Computed values

When δ′-NbN (space group P63/mmc) (-1.5% uniaxial strain along [1-100]) is calculated with DFT (PBEsol), the DOS near EF (about ±0.2 eV) is 0.199 states/eV per atom, the mean carrier speed at the Fermi energy is 4.681 10⁵ m/s, the strain energy is 3.880 meV/atom and the longitudinal stress in uniaxial tension (+) or compression (−) is -8.013 GPa.
When Ca2SrAs2 (space group No. 164) is calculated with DFT-LDA (remark: doubtful: it includes the strain energy of another functional's geometry), the heat of formation is -1.20 eV atom⁻¹.
When Zr2SrBaO6 (space group No. 44) is calculated with r2SCAN meta-GGA, the electron effective mass m* is 0.67 m₀.
We ran EAM (force field) on AlAu6Ta (space group No. 123) (in the TaPt6Al lattice) and found that its lowest optical phonon frequency at Γ (imaginary shown as negative) is 72.83 cm^-1.
We ran DFT (PBEsol) on WScB2 (space group No. 38) and found that its lowest optical phonon frequency at Γ (imaginary shown as negative) is 250.2 cm^-1, its electron-phonon coupling constant λ is 0.322 and its electronic mean free path ℓ at 300 K is 8.924 nm.
When Ag2Pt3CoSc2 (space group No. 69) is calculated with DFT (PBEsol), the average volume per atom is 15.4 A^3/atom.
We ran HSE06 hybrid DFT on W2TaB6 (space group No. 166) (uniaxially strained by -1.5% along [11-20]) and found that its theoretical band gap is 0.00 eV.
When hexagonal Ga2S3 (space group P61) (-1% biaxial strain in the (0001) plane) is calculated with MACE-MPA-0 (machine-learned potential), the strain energy is 0.976 meV/atom and the mean in-plane normal stress in the tension-positive convention is -0.702 GPa.
We ran DFT-LDA on GaAuTiSc (space group No. 99) and found that its DOS near EF (about ±0.2 eV) is 0.871 states/eV per atom and its mean carrier speed at the Fermi energy is 2.943 10⁵ m/s.
We ran WC on B20 RuSi and found that its theoretical smallest valence-to-conduction band gap at the same k-point is 0.330 eV. Measurements on it find a band gap of 0.26 eV (electrical transport).
When In2S (space group No. 63) (biaxial ε∥ = -3%, (001) plane) is calculated with DFT (PBEsol) (remark: without LO-TO splitting), the highest phonon wavenumber at q = 0 (without LO–TO splitting) is 201 cm^-1.
We ran HSE06 hybrid DFT on Ni3PtO6 (space group No. 146) and found that its average volume per atom is 9.7 A^3/atom.
We ran DFT-LDA on Co2Si (space group P-62m) and found that its magnetic moment is 0.50 μB/atom.
When V3SnCGe3 (space group No. 156) (in the SnSi3CGe3 lattice) is calculated with SCAN, the magnetic moment is 0.38 μB/atom.
When Ag2CuMg4 (space group No. 166) is calculated with HSE06 hybrid DFT, the DOS near EF (about ±0.2 eV) is 0.281 states/eV per atom.
We ran WC on W3FeV4 (space group No. 229) (strained +5.4% in shear between [110] and [001]) and found that its DOS near EF (about ±0.2 eV) is 0.546 states/eV per atom, its strain energy is 11.05 meV/atom and its shear stress τ is 4.976 GPa.